Simulation summary

## orthorhombic KMn₃F₇ (Imma)
PBE+U results
volume: 15 Å³ per atom

## tetragonal Ba₂ScTaO₆ (P4/mmm)
GGA-PBEsol results
volume: 14 Å³ per atom

## cubic NdRh₃C (Pm3̄m)
GGA-PBEsol results
computed band gap: 0.0 eV

## FeOCl-type zirconium nitride bromide, +1.6% equibiaxial strain in (001)
DFT-LDA results
computed band gap: 1.6 eV

## NbCo2 (Fd-3m)
PET-OMat-S (machine-learned potential) results
remark: without LO-TO splitting
highest zone-center phonon frequency: 355 cm⁻¹

## CaPb3 (Pm-3m), on the lattice of LaPb3
GGA-PBEsol results
resistivity times mean free path, ρλ (mean over directions): 21.27 10⁻¹⁶ Ω m²
Poisson's ratio (Hill average): 0.310
longitudinal speed of sound in a polycrystal: 2.646 km/s
transverse speed of sound in a polycrystal: 1.388 km/s
elastic Debye temperature: 150.3 K

## orthorhombic TaNb₂WC₄ (Pmm2), biaxially strained by +4.5% in the (001) plane, cell otherwise fixed
GGA-PBEsol results
mean distance to the nearest neighbour: 2.287 Å
shortest distance from C to its first shell of neighbours: 2.222 Å
longest distance from C to its first shell of neighbours: 2.331 Å

## LiNbS3 (R-3)
WC results
hole mass (harmonic mean over directions): 0.796 m_e

## orthorhombic NaLaHf₂O₆ (Amm2)
r2SCAN meta-GGA results
hole mass (harmonic mean over directions): 1.419 m_e

## trigonal zinc silicon nitride (P3m1), +2.25% equibiaxial strain in (0001)
GGA-PBE results
lattice constant a: 3.142 Å
lattice constant c: 5.222 Å
density: 4.519 g/cm³
mean distance to the nearest neighbour: 1.808 Å
shortest distance from Zn to its first shell of neighbours: 1.975 Å
longest distance from Zn to its first shell of neighbours: 2.132 Å

## rhombohedral Mg₂TiGeO₆ (R3)
GGA-PBE results
hole mass (harmonic mean over directions): 1.538 m_e

## ordered GaTe₀.₂₅Se₀.₂₅S₀.₅, free-standing 2D crystal, isotropic in-plane strain of +4%
GGA-PBEsol results
hole mass (harmonic mean over directions): 1.493 m_e
energy relative to the unstrained cell: 24.48 meV/atom
mean in-plane stress, positive in tension: 3.052 N/m

## Ti2S3Se (P3m1)
GFN1-xTB (tight binding) results
remark: doubtful: it relaxed to a cell whose proportions differ from the given one's by over 8%
lowest optical phonon at the zone centre (negative if imaginary): -32.09 cm⁻¹

## fcc ruthenium
PET-OMat-S (machine-learned potential) results
volume: 14 Å³ per atom
measured: Ru (P63/mmc): volume 13.55 Å³/atom (diffraction)

## orthorhombic ordered Ga₀.₅Al₀.₅As₀.₅Sb₀.₅ (Pmm2)
GGA-PBE results
remark: doubtful: the gap is so narrow that the bands may be crossed or inverted
computed smallest direct gap: 0.208 eV

## trigonal Al₃Nb₃C₄ (P3m1)
r2SCAN meta-GGA results
remark: doubtful: the average over energy may be far from the value at the Fermi level itself, and can even change the other way
density of states within about 0.2 eV of the Fermi level: 0.531 states/eV per atom